Calculated properties

Experimentally, Eu3Fe5O12 (Ia-3d) has a saturation moment per atom of 0.139 μB (garnet, 0 K). With BLYP, we obtain for europium iron garnet (Eu3Fe5O12) a magnetic moment of 1.15 μB per atom.
Calculations on cubic elpasolite Cs2KMnF6 with vdW-DF2 yield a magnetic moment of 0.40 μB per atom.
Calculations on cubic perovskite KMnF3 with HSE (remark: in its own antiferromagnetic order) yield a magnetic moment of 0.00 μB per atom.
Calculations on C40 NbSi2 in P6222 with optB88-vdW yield a magnetic moment of 0.00 μB per atom.
Calculations on BiCu3O2(SeO3)2Cl in Pmmn, #59 with PBE0 yield a magnetic moment of 0.20 μB per atom.
Calculations on VAu2 in Cmcm, #63 with r²SCAN (remark: in its own antiferromagnetic order) yield a magnetic moment of 0.00 μB per atom.
With rVV10, we obtain for corundum-type Cr2O3 (remark: in its own antiferromagnetic order) a magnetic moment of 0.00 μB per atom.
In experiments on CeSi (Pnma), the saturation moment per atom is 0.875 μB (orthorhombic FeB-type, single crystal). With r2SCAN+rVV10, we obtain for CeSi in Pnma, #62 (remark: in its own antiferromagnetic order) a magnetic moment of 0.00 μB per atom.
When YMnO3 (hexagonal, P63cm) is measured, the saturation moment per atom is 0.04 μB (in a saturating field, average per Mn over oxygen-deficient strained film on Al2O3 with coexisting ferromagnetic and antiferromagnetic regions, SQUID magnetometry). With rVV10, we obtain for hexagonal YMnO3 in P63cm, #185 (remark: in its own antiferromagnetic order) a magnetic moment of 0.00 μB per atom.
Calculations on CrF3 in R-3c with GGA-PBEsol (remark: in its own antiferromagnetic order) yield a magnetic moment of 0.00 μB per atom.
With HSE06+D3, we obtain for A15 Nb3Au a magnetic moment of 0.32 μB per atom.
In the lab, HoFeO3 (Pnma) shows a saturation moment per atom of 0.0082 μB (orthoferrite, in a saturating field, weak ferromagnetic moment of canted antiferromagnet). With revPBE, we obtain for orthorhombic HoFeO3 (remark: in its own antiferromagnetic order; 4f moments left out) a magnetic moment of 0.00 μB per atom.